{"formula": "Ga6Al2Se5S3", "sg": "P3m1", "case": "+3% biaxial strain in the (0001) plane", "xc": "r2SCAN+D3(BJ)", "V/N [Å³/atom]": 24.3}
{"formula": "LaCoZn3", "sg": "Pm-3m", "case": "at 15 GPa", "xc": "mBEEF", "remark": "doubtful", "V/N [Å³/atom]": 16.8}
{"formula": "Ni5Cu4In2Sb", "sg": "P3m1", "xc": "r²SCAN", "V/N [Å³/atom]": 13.3}
{"formula": "CuAu5", "sg": "C2/m", "xc": "EAM (force field)", "V/N [Å³/atom]": 16.2}
{"formula": "Sc3Ni2Cu", "sg": "P-3m1", "xc": "GGA-PBEsol", "V/N [Å³/atom]": 15.6}
{"formula": "Mn2Fe3Ge", "sg": "P63/mmc", "xc": "PET-OMat-S (machine-learned potential)", "V/N [Å³/atom]": 12.9}
{"formula": "Zr4Fe7Ge6", "sg": "Im-3m", "case": "+3% biaxial strain in the (001) plane", "xc": "r²SCAN", "V/N [Å³/atom]": 15.7}
{"formula": "Zr2FeAu", "sg": "Pmc21", "xc": "HSE06", "V/N [Å³/atom]": 18.3}
{"formula": "Mg2Y6N", "sg": "Fm-3m", "case": "under biaxial strain of -1.6% in the (001) plane", "xc": "r²SCAN", "V/N [Å³/atom]": 26.4}
{"formula": "Sr3GeO", "sg": "Pnma", "xc": "r²SCAN", "V/N [Å³/atom]": 25.9, "experimental value": "volume = 25.73 Å³/atom (diffraction)"}
{"formula": "ScYAl2O6", "sg": "P-3m1", "xc": "LAK", "V/N [Å³/atom]": 11.2}
{"formula": "Nb2Ag", "sg": "P4/nmm", "xc": "r²SCAN", "V/N [Å³/atom]": 17.8}
{"formula": "Lu4CO3", "sg": "Cmmm", "case": "under biaxial strain of -4.5% in the (001) plane", "xc": "GGA-PBEsol", "V/N [Å³/atom]": 12.3}
{"formula": "In4NP2As", "sg": "Pm", "case": "-2% biaxial strain in the (100) plane", "xc": "SG4", "V/N [Å³/atom]": 22.4}
{"formula": "SnSTe", "sg": "F-43m", "xc": "HSE06", "V/N [Å³/atom]": 29.1}
{"formula": "cupric fluoride (CuF2)", "sg": "Cmce", "xc": "r2SCAN+D3(BJ)", "remark": "not the ground state", "V/N [Å³/atom]": 11.2, "experimental value": "CuF2 (P21/c): volume = 11.57 Å³/atom (diffraction)"}
{"formula": "K3SbO4", "sg": "P-43n", "xc": "HSE06", "V/N [Å³/atom]": 20.9}
{"formula": "TiGaCl6", "sg": "R-3", "xc": "LDA", "V/N [Å³/atom]": 20.1}
{"formula": "ZrV3C2N2", "sg": "P-6m2", "xc": "GGA-PBEsol", "V/N [Å³/atom]": 9.7}
{"formula": "LiRuO3", "sg": "R3c", "xc": "MACE-MPA-0 (machine-learned potential)", "V/N [Å³/atom]": 10.0}
{"formula": "B2 MgY", "xc": "TPSS", "V/N [Å³/atom]": 27.2, "experimental value": "volume = 27.20 Å³/atom (diffraction)"}
{"formula": "SrYMg4Pt2", "sg": "Amm2", "xc": "MACE-MPA-0 (machine-learned potential)", "V/N [Å³/atom]": 23.3}
{"formula": "Mg3PdAu5Zn3", "sg": "Imm2", "case": "+0.5% uniaxial strain along [100]", "xc": "GGA-PBEsol", "V/N [Å³/atom]": 15.9}
{"formula": "Na2ScInCl6", "sg": "R3", "case": "under uniaxial strain of +1.5% in the [1-100] direction", "xc": "GGA-PBEsol", "V/N [Å³/atom]": 26.5}
{"formula": "In4Al3As4P3", "sg": "R3m", "case": "pressure: 6 GPa", "xc": "GGA-PBEsol", "V/N [Å³/atom]": 22.9}
{"formula": "Nb6MnTl", "sg": "Pm-3", "xc": "rMS-RPBEl", "V/N [Å³/atom]": 17.4}
{"formula": "PtAgSn6", "sg": "R-3", "xc": "HSE06", "V/N [Å³/atom]": 25.1}
{"formula": "NbCo2NiSi5", "sg": "P3m1", "xc": "PET-MAD-S 1.6 (machine-learned potential)", "V/N [Å³/atom]": 13.4}
{"formula": "M-Nb2O5", "sg": "I4/mmm", "case": "-2% uniaxial strain along [110]", "xc": "r2SCAN+SOC", "V/N [Å³/atom]": 14.0, "experimental value": "unstrained Nb2O5 (I4/mmm): volume = 14.29 Å³/atom (diffraction)"}
{"formula": "In3GaN4", "sg": "R-3m", "xc": "GGA-PBEsol", "V/N [Å³/atom]": 11.8}
{"formula": "VFe3", "sg": "I4/mmm", "xc": "PET-OMat-S (machine-learned potential)", "V/N [Å³/atom]": 11.8}
{"formula": "NbW", "sg": "Cmmm", "xc": "r²SCAN", "V/N [Å³/atom]": 16.8}